With GGA-PBEsol, we obtain for CoFe (R-3m) an atomic volume of 10.9 A^3/atom. In the lab, CoFe (Pm-3m) shows a volume of 11.66 Å³/atom (diffraction).
With optB86b-vdW, we obtain for GeSi9C2 (P3m1) (+0.75% biaxial strain in the (0001) plane) a D(E) averaged from about 0.4 eV below to about 0.4 eV above E_F of 0.085 states/eV per atom.
With r²SCAN+rVV10, we obtain for Ga2ScN3 (P63mc) (+2.4% strain applied along the [11-20] axis) a computed E_gap of 2.29 eV.
Calculations on LaGdH6 (R-3m) with GGA-PBE yield a largest local spin magnetic moment μ_spin of 6.726 μ_B.
With GGA-PBEsol, we obtain for HfZr3C3N (R3m) (-0.8% biaxial strain in the (11-20) plane) an atomic volume of 12.3 A^3/atom.
Calculations on AgCuGa2O4 (P-6m2) (same cell size and shape as InCuGa2O4) with GGA-PBEsol yield an average distance from each atom to its closest neighbor of 1.981 Å and a mean Ag-site bond distance (CN = 2) of 2.150 Å.
Calculations on In4SbP3 (P-43m) ((001) in-plane biaxial strain of +1.6%) with DFT-LDA (remark: without LO-TO splitting) yield a highest Γ-point phonon frequency of 299 cm-1.
Calculations on SiSn (P63mc) with LAK yield a computed lowest direct band-gap energy E_dir of 0.745 eV.
Calculations on Zr4Al3C6 (P63/mmc) (-3% strain applied along the [0001] axis) with GGA-PBEsol yield an atomic volume of 11.9 A^3/atom.
Calculations on Mg3Zn3SSe5 (P3m1) with RPBE yield an atomic volume of 25.7 A^3/atom.
With PBE+D3(BJ), we obtain for In3GaSe4 (P3m1) a computed E_gap of 0.33 eV.
Calculations on iridium ditelluride (P-3m1) ((11-20) in-plane biaxial strain of -1.5%) with r²SCAN yield a D(E) averaged from about 0.2 eV below to about 0.2 eV above E_F of 0.525 states/eV per atom and a Fermi velocity averaged over the Fermi surface of 6.205 10⁵ m/s.
With EAM (force field), we obtain for CoAg2Al5 (P-3m1) (remark: doubtful: it relaxed to a cell whose proportions differ from the given one's by over 8%) an elastic stiffness c44 of 24.28 GPa, a VRH Poisson's ratio of 0.353, a longitudinal sound velocity v_l (polycrystalline) of 5.183 km/s, a transverse acoustic velocity v_T in polycrystalline form of 2.469 km/s and a Debye temperature Θ_D from the average sound velocity of 327.6 K.
With GGA-PBE, we obtain for CaC2-type strontium carbide (-3% strain applied along the [110] axis) a lowest optical phonon frequency at Γ (imaginary shown as negative) of 170.2 cm-1.
Calculations on InGa3O6 (Cm) ((010) in-plane biaxial strain of -1%) with r²SCAN (remark: doubtful) yield a hole effective mass m_h* harmonically averaged over directions of 3.497 m_0.
With GGA-PBEsol, we obtain for CdZnSn2O6 (R3) a hole effective mass m_h* harmonically averaged over directions of 2.459 m_0.